First-principles data

compound & space group & measured & functional & calculated E_g (direct) [eV] \\
\hline
BN & P-6m2, No. 187 & BN (hexagonal (h-BN), P63/mmc): smallest direct gap = 6.4 eV (film, 300 K, photocurrent spectroscopy) & r2SCAN+rVV10 & 5.06 \\